Computed values

With MS-PBEl, we obtain for ZrZn6 [Fm-3m] a volume of 18.2 Å³/atom.

Calculations on La3RuBi [R3m] with MS-B86bl yield a calculated band gap of 0.00 eV.

Calculations on Al3SbSe2 [Immm] (under 0.5 GPa pressure) with r²SCAN yield a lattice constant a of 3.914 Å, a lattice constant b of 5.511 Å, a lattice constant c of 11.73 Å, a density of 4.734 g/cm³, a mean distance to the nearest neighbour of 2.706 Å and a mean distance from the Al site to its 6 nearest neighbours of 2.763 Å.

Calculations on Si7C [Pmm2] (uniaxial strain ε = -1.6% along [100]) with GGA-PBEsol yield a volume of 17.0 Å³/atom.

Calculations on TiPtAl [P6_3/mmc] with r²SCAN yield a density of 9.796 g/cm³, a mean distance to the nearest neighbour of 2.603 Å, a lattice constant a of 4.407 Å, a lattice constant c of 5.440 Å and a mean distance from the Pt site to its 11 nearest neighbours of 2.762 Å. When it is measured, a = 4.393, c = 5.484 Å (single crystal, single-crystal X-ray diffraction).

Calculations on CaPt2B2C [I4/mmm] with PET-OMat-S (machine-learned potential) yield a shear modulus (Hill average) of 73.29 GPa, a Young's modulus (Hill average) of 194.1 GPa, an elastic constant C11 of 262.8 GPa, an elastic constant C12 of 148.8 GPa, an elastic constant C13 of 128.1 GPa and an elastic constant C33 of 325.4 GPa.

Calculations on KNa2POS3 [Cm] (under 0.5 GPa pressure) with r²SCAN yield a static dielectric constant of 6.9.

With HSE06, we obtain for half-Heusler yttrium platinum antimonide (uniaxial strain ε = -2.25% along [111]) a calculated smallest direct gap of 0.709 eV. When unstrained YPtSb (F-43m) is measured, the band gap is 0.16 eV (high-temperature resistivity).

Calculations on fergusonite lanthanum niobate (uniaxial strain ε = -0.8% along [001]) with HSE06 yield a calculated smallest direct gap of 5.411 eV. Experimentally, unstrained LaNbO4 (monoclinic fergusonite, C2/c) has a band gap of 4.35 eV (powder, UV-vis diffuse reflectance).

With r²SCAN, we obtain for TiNiCuAl [F-43m] (+1% biaxial strain in the (001) plane, other dimensions held) a calculated band gap of 0.00 eV.

Calculations on LuBiO3 [R-3] (under 2 GPa pressure) with PET-MAD-S 1.6 (machine-learned potential) yield a volume of 14.5 Å³/atom.

Calculations on NbSnS2Se2 [P-1] with r2SCAN+D3(BJ) yield a lattice constant a of 3.616 Å, a lattice constant b of 6.553 Å, a lattice constant c of 6.947 Å, a density of 5.137 g/cm³, a mean distance to the nearest neighbour of 2.533 Å and a mean distance from Nb to its 6 nearest neighbours of 2.563 Å.

Calculations on silver tetracyanoborate [P-43m] (uniaxial strain ε = -1% along [001]) with r²SCAN yield a lowest optical phonon at the zone centre (negative if imaginary) of 36.64 cm⁻¹, a mean electronic relative permittivity of 2.437, a long-wavelength refractive index (mean over directions) of 1.561 and a birefringence (extraordinary less ordinary index) of -0.006.

Calculations on MgCu2GeTe4 [I-42m] with MS2 (remark: doubtful) yield an electron effective mass of 0.28 m_e.

Calculations on Pb3STe2 [Imm2] (on the lattice of Hg3STe2) with r²SCAN yield a mean distance to the nearest neighbour of 2.810 Å and a mean distance from the Pb site to its 4 nearest neighbours of 2.915 Å.

With SOGGA, we obtain for Rb2CdCl2Br2 [I4/mmm] an elastic constant C33 of 35.11 GPa, an elastic constant C44 of 4.20 GPa, a Poisson's ratio (Hill average) of 0.326, a longitudinal speed of sound in a polycrystal of 2.849 km/s, a transverse speed of sound in a polycrystal of 1.446 km/s and an elastic Debye temperature of 151.5 K.

Calculations on Pt2AgCu5 [P4/mmm] with GGA-PBEsol yield a formation energy of -0.07 eV/atom.

Calculations on ordered Mg0.5Zn0.5Se [P3m1] with GGA-PBEsol yield a bulk modulus of 55 GPa.

Calculations on Y2PdZnAl4 [Amm2] with AM05 yield a density of states within about 0.2 eV of the Fermi level of 0.359 states/eV per atom.

With HISS, we obtain for Be4CdTe5 [I-4m2] (uniaxial strain ε = -0.8% along [001]) a calculated smallest direct gap of 2.695 eV, an energy relative to the unstrained cell of 0.362 meV/atom and a uniaxial stress, positive in tension of -0.586 GPa.

With GGA-PBEsol, we obtain for rutile tin dioxide (-2% isotropic strain within the (110) plane) a calculated smallest direct gap of 1.269 eV. Experiment gives unstrained SnO2 (rutile, P42/mnm) a band gap of 3.7 eV.

Calculations on CaLu2Ru [P4/mmm] (constrained to the CaY2Ru lattice) with LDA (remark: doubtful) yield a mean Fermi velocity of 2.845 10⁵ m/s.

Calculations on NaLi2AcP2 [P-3m1] with MACE-MPA-0 (machine-learned potential) yield a volume of 20.5 Å³/atom.

Calculations on BaAl3 [Pmmm] with r²SCAN yield a density of states within about 0.2 eV of the Fermi level of 0.322 states/eV per atom, a Drude plasma energy (mean over directions) of 6.224 eV and a resistivity times mean free path, ρλ (mean over directions) of 14.60 10⁻¹⁶ Ω m².